{"formula": "lanthanum dititanate (La2Ti2O7)", "sg": "C2/m, monoclinic", "xc": "r2SCAN", "lowest optical phonon at the zone centre (negative if imaginary) [cm⁻¹]": 76.93, "mean electronic relative permittivity": 3.858, "long-wavelength refractive index (mean over directions)": 1.964}
{"formula": "AgAuNa2S2", "sg": "P-6m2, hexagonal", "xc": "v2-sregTM", "calculated band gap [eV]": 0.00}
{"formula": "Ga3LaPt", "sg": "I4mm, tetragonal", "xc": "PBEsol", "elastic constant C33 [GPa]": 150.3, "elastic constant C44 [GPa]": 43.14, "Poisson's ratio (Hill average)": 0.329, "longitudinal speed of sound in a polycrystal [km/s]": 4.044, "transverse speed of sound in a polycrystal [km/s]": 2.040, "elastic Debye temperature [K]": 252.5}
{"formula": "C4MoNbTi6", "sg": "R3m, rhombohedral", "xc": "PBEsol", "lowest optical phonon at the zone centre (negative if imaginary) [cm⁻¹]": 185.2, "resistivity from phonons at 300 K (in the basal plane) [μΩ cm]": 49.69, "resistivity from phonons at 300 K (along c) [μΩ cm]": 56.26, "electron-phonon coupling constant λ": 0.492, "electrons' mean free path at 300 K [nm]": 2.894}
{"formula": "Ag3Bi2FrRb2", "sg": "R-3m, rhombohedral", "xc": "HSE06", "volume [Å³/atom]": 37.7}
{"formula": "HfMg5", "sg": "P2/m, monoclinic", "xc": "HSE06", "calculated band gap [eV]": 0.00}
{"formula": "Ag2Ba2Bi2S5Se", "sg": "Pm, monoclinic", "xc": "LDA", "remark": "doubtful: it includes the strain energy of another functional's geometry", "energy of mixing from BaAgBiSe3 and BaAgBiS3 in the P21/m structure [meV/atom]": 3.097}
{"formula": "Lu2S2Te", "sg": "Immm, orthorhombic", "xc": "PBEsol", "transverse speed of sound in a polycrystal [km/s]": 2.068, "elastic Debye temperature [K]": 227.6}
{"formula": "In2S4Te", "sg": "C2/m, monoclinic", "xc": "r²SCAN+D3(BJ)", "energy of formation [eV/atom]": -0.54}
{"formula": "C3OTa4", "sg": "Pm-3m, cubic", "xc": "LDA", "density of states within about 0.4 eV of the Fermi level [states/eV per atom]": 0.398}
{"formula": "hafnium triselenide (HfSe3)", "sg": "P21/m, monoclinic", "case": "+1.5% [010] uniaxial strain", "xc": "r²SCAN+D3(BJ)", "calculated smallest direct gap [eV]": 0.953}
{"formula": "Ba4PbSe4Te", "sg": "I4/m, tetragonal", "case": "at the lattice parameters of Sr4PbTeSe4", "xc": "HSE06", "calculated smallest direct gap [eV]": 2.403}
{"formula": "Rh2ZnMg", "sg": "P4/mmm", "xc": "r2SCAN", "calculated band gap [eV]": 0.00}
{"formula": "As3Bi2GaIn4", "sg": "R3m, rhombohedral", "xc": "r2SCAN", "density [g/cm³]": 6.264, "mean distance to the nearest neighbour [Å]": 2.647, "lattice constant a [Å]": 4.441, "lattice constant c [Å]": 54.56, "mean distance from the Bi site to its 4 nearest neighbours [Å]": 2.816}
{"formula": "Tl2VF6", "sg": "Fm-3m", "case": "+1.6% uniaxial strain along [111]", "xc": "r2SCAN", "remark": "doubtful: the cells may be in different spin or electronic states, so their differences needn't come from the stated change; without LO-TO splitting", "top optical phonon [cm-1]": 594}
{"formula": "Mo5NbTi2", "sg": "I4/mmm, tetragonal", "xc": "PBEsol", "remark": "without LO-TO splitting", "top optical phonon [cm-1]": 286}
{"formula": "Mo4Ru3Al", "sg": "P4/mmm", "xc": "r2SCAN", "density of states within about 0.2 eV of the Fermi level [states/eV per atom]": 0.846}
{"formula": "SrLaAu2P2", "sg": "P-3m1", "xc": "PBEsol", "resistivity times mean free path, ρλ (in the basal plane) [10⁻¹⁶ Ω m²]": 23.45, "resistivity times mean free path, ρλ (along c) [10⁻¹⁶ Ω m²]": 79.74, "Poisson's ratio (Hill average)": 0.276, "longitudinal speed of sound in a polycrystal [km/s]": 4.143, "transverse speed of sound in a polycrystal [km/s]": 2.304, "elastic Debye temperature [K]": 272.1}
{"formula": "Mo2NbSi8W", "sg": "Pmmm, orthorhombic", "xc": "r2SCAN", "calculated band gap [eV]": 0.00}
{"formula": "HfS2Te2W", "sg": "P3m1, trigonal", "xc": "rVV10", "remark": "without LO-TO splitting", "top optical phonon [cm-1]": 346}
{"formula": "O8Pb6Si", "sg": "F-43m, cubic", "xc": "r2SCAN", "density [g/cm³]": 7.706, "mean distance to the nearest neighbour [Å]": 1.999, "lattice constant a [Å]": 10.64, "mean distance from the Pb site to its 2 nearest neighbours [Å]": 2.173}
{"formula": "Al3As3Ga2NP", "sg": "Cm, monoclinic", "xc": "LDA", "hole mass (harmonic mean over directions) [m_e]": 0.387, "energy of mixing from Ga5NPAs3 and Al5NPAs3 in the Cm structure [meV/atom]": 44.70}
{"formula": "TiSnPtS6", "sg": "P3m1", "xc": "r²SCAN-L", "mean electron mass [m_e]": 1.02}
{"formula": "AuNiSbSn", "sg": "P3m1, trigonal", "xc": "PBEsol", "density of states within about 0.2 eV of the Fermi level [states/eV per atom]": 0.427, "mean Fermi velocity [10⁵ m/s]": 7.289, "shear modulus (Hill average) [GPa]": 38.11, "Young's modulus (Hill average) [GPa]": 102.3, "elastic constant C11 [GPa]": 156.7, "elastic constant C12 [GPa]": 86.67}
{"formula": "MnNbRu2", "sg": "P4/mmm, tetragonal", "xc": "HSE06", "calculated band gap [eV]": 0.00}
{"formula": "C2CrMoTaV", "sg": "P4mm, tetragonal", "xc": "HSE06", "remark": "without LO-TO splitting", "top optical phonon [cm-1]": 727}
{"formula": "In3P2Sb", "sg": "I-4m2, tetragonal", "xc": "PBEsol", "remark": "without LO-TO splitting", "top optical phonon [cm-1]": 300, "experiment": "In3P2Sb (alloy, F-43m): highest zone-centre phonon 295 cm⁻¹ (film, room-temperature Raman scattering)"}
{"formula": "Pd6GeSi2", "sg": "P-6", "xc": "SevenNet-l3i5 (machine-learned potential)", "volume [Å³/atom]": 14.9}
{"formula": "FeGe3Se2Te2", "sg": "Cm, monoclinic", "xc": "LDA", "remark": "not the ground state", "net moment [μB/atom]": 0.45}
{"formula": "CsCl-type PdSc", "xc": "PBEsol", "density of states within about 0.2 eV of the Fermi level [states/eV per atom]": 0.680, "mean Fermi velocity [10⁵ m/s]": 6.248}
{"formula": "AgCu4Ti", "sg": "F-43m, cubic", "xc": "HSE06", "calculated band gap [eV]": 0.00}
{"formula": "As4HfZr2", "sg": "I-42d, tetragonal", "xc": "PET-OMAD-S (machine-learned potential)", "transverse speed of sound in a polycrystal [km/s]": 2.729, "elastic Debye temperature [K]": 340.5}